| formula | space group | system | method | remark | result | measured |
|---|---|---|---|---|---|---|
| BeZn3SeTe3 | Cm | (010) surface, 6.2 Å film | HSE06 hybrid DFT | - | ionization potential 6.01 eV | - |
| GaAlBAs₃ | Imm2 | - | HSE03 | - | calculated band gap 1.23 eV | - |
| BaPd₂Cu₃ | P6/mmm | neutral Cu vacancy, 36-atom supercell, referenced to the pure elements | SG4 | doubtful: it includes the strain energy of another functional's geometry | formation energy 1.11 eV | - |
| La2Sn2O7 | Fd-3m | Cu substituting for Sn, 1 in 8 | r2SCAN+rVV10 | doubtful: it includes the strain energy of another functional's geometry | substitution energy 6.18 eV | - |
| niobium disulfide (NbS₂) | - | P-for-S substitution in a sheet, sublattice concentration 1/24 | HSE06 hybrid DFT | doubtful: it includes the strain energy of another functional's geometry | substitution energy 0.54 eV | - |
| MoNiB₂(010) | P2₁/m | film 4.5 angstroms in thickness | HSE06 hybrid DFT | doubtful: it includes the strain energy of another functional's geometry | surface energy 3.41 J/m² | - |
| Li₂TiTeO₆ | R3 | Na-for-Li substitution (3-fold site), sublattice concentration 1/8 | HSE06 hybrid DFT | doubtful: it includes the strain energy of another functional's geometry | substitution energy 1.00 eV | - |
| Ba₃As₂Bi | P6̄2m | - | HSE06 hybrid DFT | - | calculated band gap 0.67 eV | - |
| Mg₄La₂PtPd | Amm2 | - | TM | doubtful: it includes the strain energy of another functional's geometry | formation energy -0.54 eV per atom | - |
| Ti₂Fe₃Pt₄ | C2/m | - | HSE06 hybrid DFT | - | net magnetic moment 1.04 μB per atom | - |
| Sn3PtS7Se | Cm | - | r2SCAN meta-GGA | - | lattice constant a 12.62 Å; lattice constant b 7.440 Å; lattice constant c 7.277 Å | - |
| W₂IrCo | P4/mmm | Fe-for-Co substitution, sublattice concentration 1/8 | HSEsol | - | density of states within about 0.4 eV of the Fermi level 0.374 states/eV per atom | - |
| Zr₂Ta₂Rh | I4/mmm | - | r2SCAN+D3(BJ)+SOC | - | density of states within about 0.2 eV of the Fermi level 0.940 states/eV per atom | - |
| Fe₂Ga₂S₅ | P3̄m1 | 2D sheet, thickness of 2 layers | DFT-LDA | not the ground state | density of states within about 0.2 eV of the Fermi level 0.914 states/eV per atom; spin polarisation near the Fermi level -64.11 %; largest spin moment on one atom 3.050 μB | - |
| V₂CoNi₂Si₄ | P3m1 | - | DFT (PBEsol) | - | lattice constant a 3.765 Å; lattice constant c 9.689 Å | - |
| ZrSn₂S₄Se₂ | C2/m | - | rVV10 | - | shear modulus (Hill average) 17.57 GPa; Young's modulus (Hill average) 45.14 GPa; Poisson's ratio (Hill average) 0.284 | - |
| MgZn₄S₄Te | R3m | - | HSE06 hybrid DFT | - | calculated band gap 1.28 eV | - |
| CsAuCdSe₂ | C2/m | neutral Cs vacancy, 30-atom supercell, referenced to the pure elements | r2SCAN+D4 | - | formation energy 3.70 eV | - |
| samarium nitride (SmN) | Fm3̄m | - | DFT (PBEsol) | - | net magnetic moment 2.50 μB per atom | net moment = 0.0175 μB/atom (roughly, with spin and orbital parts nearly cancelling) |
| LiSrP | P6₃/mmc | - | HSE06 hybrid DFT | - | calculated widest gap near the Fermi level 2.076 eV; calculated gap between filled and empty levels 2.076 eV | - |
| Hf₄NiGe | I422 | neutral antisite Ge on the Ni sublattice, 24-atom supercell, referenced to the pure elements | r2SCAN meta-GGA | - | formation energy -1.38 eV | - |
| terbium hexaboride (TbB₆) | Pm3̄m | (111)-oriented surface, film 9.4 angstroms in thickness | optPBE-vdW | - | density of states within about 0.2 eV of the Fermi level 1.085 states/eV per atom; spin polarisation near the Fermi level -92.80 %; largest spin moment on one atom 5.607 μB | - |
| Fr₂NaInBr₆ | Fm3̄m | neutral Fr self-interstitial, 30-atom supercell, referenced to the pure elements | HSE06 hybrid DFT | doubtful: it includes the strain energy of another functional's geometry | formation energy 1.48 eV | - |
| CdBe₂Se₂S | Cc | - | MS2 | doubtful: it includes the strain energy of another functional's geometry | energy of mixing from CdBe2S3 and CdBe2Se3 in the Cc structure 5.495 meV/atom | - |